{"compound": "InAlP2", "space_group": "F-43m", "method": "DFT (PBEsol)", "calculated lowest direct band-gap energy E_dir [eV]": 1.176, "expt.": "Al0.5In0.5P (alloy, F-43m): smallest direct gap 2.69 eV (film, 5 K)"}
{"compound": "KLiS2", "space_group": "P63/mmc", "method": "GW (G0W0 from PBEsol)", "calculated lowest direct band-gap energy E_dir [eV]": 3.390}
{"compound": "cubic CsGeI3", "method": "GW (G0W0 from PBE)", "calculated lowest direct band-gap energy E_dir [eV]": 0.959, "expt.": "CsGeI3 (R3m): band gap 1.63 eV"}
{"compound": "2H-WSSe", "space_group": "P63mc", "method": "HSE06@PBE", "calculated lowest direct band-gap energy E_dir [eV]": 2.262, "expt.": "WSSe (alloy, P63/mmc): optical gap 1.77 eV (1 layer, micro-photoluminescence peak)"}
{"compound": "CaZn3O4", "space_group": "R3m", "system": "-1.2% uniaxial strain along [11-20]", "method": "HSE06+D4", "calculated lowest direct band-gap energy E_dir [eV]": 2.671}
{"compound": "cubic perovskite PbHfO3", "method": "HSE06@PBE", "calculated lowest direct band-gap energy E_dir [eV]": 3.534, "expt.": "PbHfO3 (perovskite, Pbam): band gap 3.4 eV (optical measurement)"}
{"compound": "MgZnF4", "space_group": "I41/amd", "system": "on the lattice of CdZnF4", "method": "HSE06@PBE", "calculated lowest direct band-gap energy E_dir [eV]": 5.764}
{"compound": "CuAlSSe", "space_group": "R3m", "method": "HSE06 hybrid DFT", "remark": "doubtful: the step to a band edge, which was taken from another method's bands, may not hold here", "calculated lowest direct band-gap energy E_dir [eV]": 1.378}
{"compound": "LaCuOS", "space_group": "P4/nmm", "system": "-3% uniaxial strain along [110]", "method": "HSEsol", "calculated lowest direct band-gap energy E_dir [eV]": 2.807, "expt.": "unstrained LaCuOS (P4/nmm): band gap 3.1 eV (298 K)"}
{"compound": "CsKCl2", "space_group": "R-3m", "system": "+1% biaxial strain in the (0001) plane", "method": "DFT (PBE)", "calculated lowest direct band-gap energy E_dir [eV]": 4.835}
{"compound": "Ba2InSbO6", "space_group": "R-3", "method": "HSE06@PBE", "calculated lowest direct band-gap energy E_dir [eV]": 2.558}
{"compound": "HfSi2O6", "space_group": "C2", "method": "HSE06 hybrid DFT", "calculated lowest direct band-gap energy E_dir [eV]": 6.961}